Simulation summary

## ordered Mo0.5W0.5Se2 (P-3m1), Sb at the W position (SbW), on 1 of 6 sublattice sites
MACE-MPA-0+D3(BJ) (machine-learned potential) results
substitution energy E_sub: 3.71 eV

## WTaN2 (P-6m2)
r²SCAN results
electronic DOS in a window of about ±0.4 eV centered on the Fermi energy: 0.390 states/eV per atom

## GeBiSbTe3Se, atomically thin sheet
PW91 results
remark: doubtful: it includes the strain energy of another functional's geometry
ΔE_mix vs. isostructural 2D GeBiSbTe4 and 2D GeBiSbSe4: 3.412 meV per atom

## cubic spinel cadmium indate, neutral antisite Cd on the In sublattice (CdIn), 28 atoms per supercell
GGA-PBEsol results
net spin magnetisation per cell: 0.998 μB
highest spin moment of any atom: 0.115 μB

## PtSn, (10-10) thin film, thickness ≈ 7 Å
GGA-PBEsol results
unit cell dimension a: 4.124 Å
unit cell dimension b: 5.441 Å
average nearest-neighbor distance ⟨d_NN⟩: 2.676 Å
vertical height h between the lowest and highest atoms: 5.529 Å

## zinc-blende BP (F-43m)
PBE+D4 results
average volume per atom: 11.4 Å³ per atom
measured: volume = 11.77 Å³/atom (diffraction)

## BaHCl (barium hydride chloride) (P4/nmm), (100)-oriented surface, 6.6 Å thick film
HSE results
theoretical direct gap E_g,dir: 4.575 eV

## SnGeSe2 (R3m), (11-20) surface, 4.1 Å film
GGA-PBE results
conduction band minimum below the vacuum level: 3.75 eV